Computed values

Formula & Symmetry & Case & Method & Remark & Result & expt. \\
\hline
Au$_{8}$MnCu$_{3}$ & C2/m & - & PBEsol & - & DOS within ~0.4 eV of E$_{F}$ 0.349 states/eV per atom; electron spin polarization in an energy window around E$_{F}$ -14.47 %; VRH shear modulus G 36.62 GPa; Young's modulus (Voigt–Reuss–Hill average) 102.3 GPa; maximum zone-centre vibrational frequency of the computational cell 227.4 cm⁻¹; maximum atom-resolved spin moment 3.917 Bohr magnetons & - \\
ordered Sn$_{0.7}$Si$_{0.3}$ & R3m & - & BEEF-vdW & - & atomic volume 31.9 Å³ per atom & - \\
Ba$_{2}$NiLi & R3m & - & PET-OMat-S (machine-learned potential) & - & C11 29.18 GPa; C12 13.14 GPa; C13 5.75 GPa; C33 2.89 GPa; C44 -6.46 GPa & - \\
Sr$_{4}$Zr$_{3}$PbO$_{12}$ & P-1 & - & r2SCAN & - & crystal density 6.041 g/cm3; mean distance to the closest neighbouring atom 2.183 angstrom; a 5.811 angstrom; lattice parameter b 5.872 angstrom; cell length c 8.244 angstrom; Zr–neighbour distance averaged over the 6 closest atoms 2.102 angstrom & - \\
Zn$_{3}$S$_{2}$Te & I-4m2 & - & Stillinger-Weber (force field) & - & atomic volume 22.8 Å³ per atom & - \\
Ni2AlSi & Fm-3m & - & r2SCAN & - & atomic volume 11.2 Å³ per atom & - \\
TiIrZnCu & F-43m & - & r2SCAN+SOC & - & enthalpy of formation -0.32 eV/atom & - \\
pyrite-type SiO2 & Pa-3 & at 6 GPa & r2SCAN+D4 & - & static dielectric constant 13.5 & SiO2 (amorphous, quartz glass) at ambient pressure: static permittivity = 3.8 \\
ZnAl$_{2}$SnN$_{4}$ & I-4 & - & PET-OMAD-S (machine-learned potential) & without LO-TO splitting & maximum zone-center phonon frequency (no LO-TO splitting) 698 cm⁻¹ & - \\
K$_{3}$AgBr$_{2}$ & I4/mmm & - & r2SCAN & - & minimum optical phonon frequency ω$_{min}$ at the Γ point (imaginary modes negative) 26.65 cm⁻¹ & - \\
lithium hydrogen sulfide & Ama2 & on the lattice of LiHSe & r2SCAN & - & static dielectric constant 5.9 & - \\
CdInSbSe & R3m & - & HSE06 & - & theoretical E$_{g}$ 0.42 eV & - \\
Mo4SnPN2 & P-6m2 & - & vdW-DF3-opt1 & - & DOS within ~0.2 eV of E$_{F}$ 0.473 states/eV per atom & - \\
K$_{3}$TaS$_{4}$ & I-43m & - & LDA & - & enthalpy of formation -1.33 eV/atom & - \\
Ba$_{2}$TlVO$_{6}$ & Fm-3m & - & PBEsol & doubtful & hole effective mass m$_{h}$* harmonically averaged over directions 1.405 m_0 & - \\
Cu$_{3}$Hg$_{2}$In$_{3}$Te$_{8}$ & P-4 & - & r2SCAN & - & theoretical min. direct gap 0.176 eV & - \\
SbAs$_{5}$P$_{6}$ & P31m & - & r2SCAN+D4 & - & atomic volume 24.1 Å³ per atom & - \\
RaS2 & C2/c & -0.8% biaxial strain in the (001) plane & HISS & - & theoretical E$_{g}$ 3.39 eV & - \\
BaLuO$_{6}$Br & P312 & - & LDA & doubtful: it includes the strain energy of another functional's geometry & enthalpy of formation -1.86 eV/atom & - \\
K$_{6}$OTe$_{2}$ & Fm-3m & - & PBEsol & - & C44 8.27 GPa; polycrystalline Poisson's ratio ν (Hill average) 0.238; longitudinal wave velocity of the polycrystalline aggregate 3.027 km s⁻¹; transverse wave speed c$_{T}$ in a polycrystalline solid 1.775 km s⁻¹; Debye temperature from elastic constants 182.8 K & - \\
Sr$_{2}$CuInO$_{3}$S & P4/nmm & +0.8% biaxial strain in the (001) plane & DSH & - & theoretical min. direct gap 2.977 eV & unstrained Sr2CuInO3S (P4/nmm): band gap = 2.29 eV (powder, diffuse reflectance) \\
ordered In$_{0.5}$Al$_{0.5}$Sb$_{0.25}$As$_{0.75}$ & P-4m2 & - & PBEsol+D3(BJ)-ATM & - & minimum optical phonon frequency ω$_{min}$ at the Γ point (imaginary modes negative) 31.27 cm⁻¹ & - \\
RuPtAgAl$_{3}$ & Amm2 & - & PBEsol+DMFT & - & theoretical E$_{g}$ 0.00 eV & - \\
VCu$_{3}$ & Pm-3m & - & optB88-vdW & - & minimum optical phonon frequency ω$_{min}$ at the Γ point (imaginary modes negative) 154.4 cm⁻¹ & - \\
Ag$_{2}$CaSnCl$_{6}$ & R3 & - & PBEsol & without LO-TO splitting & maximum zone-center phonon frequency (no LO-TO splitting) 229 cm⁻¹ & - \\
scandium triiodide & R-3 & +3% biaxial strain in the (0001) plane, other dimensions held & LDA & - & minimum optical phonon frequency ω$_{min}$ at the Γ point (imaginary modes negative) 41.71 cm⁻¹ & - \\
ZnLaAg$_{2}$ & R-3m & - & SCAN+rVV10 & - & DOS within ~0.2 eV of E$_{F}$ 0.684 states/eV per atom; average electron speed at the Fermi level 5.179 10⁵ m/s & - \\
Sc$_{3}$NiAl$_{3}$Si$_{2}$ & P-62m & - & MACE-MPA-0 (machine-learned potential) & - & minimum optical phonon frequency ω$_{min}$ at the Γ point (imaginary modes negative) 138.8 cm⁻¹ & - \\
hexagonal Fe$_{3}$Sn & - & +0.5% uniaxial strain along [1-100] & r2SCAN & - & DOS within ~0.2 eV of E$_{F}$ 0.535 states/eV per atom; electron spin polarization in an energy window around E$_{F}$ -32.02 %; maximum atom-resolved spin moment 2.797 Bohr magnetons & unstrained Fe3Sn (P63/mmc): ordered moment = 2.27 μB (single crystal, for Fe, 2 K, SQUID saturation magnetisation per Fe) \\
RhPt2Sn & P4/mmm & - & HSEsol & without LO-TO splitting & maximum zone-center phonon frequency (no LO-TO splitting) 218 cm⁻¹ & - \\
Sr2MgSb2 & Cmc21 & - & r2SCAN & - & hole effective mass m$_{h}$* harmonically averaged over directions 0.344 m_0 & - \\
La2RuAlO6 & R-3 & - & r2SCAN & - & DOS within ~0.4 eV of E$_{F}$ 0.322 states/eV per atom; electron spin polarization in an energy window around E$_{F}$ -90.13 %; maximum atom-resolved spin moment 0.647 Bohr magnetons & - \\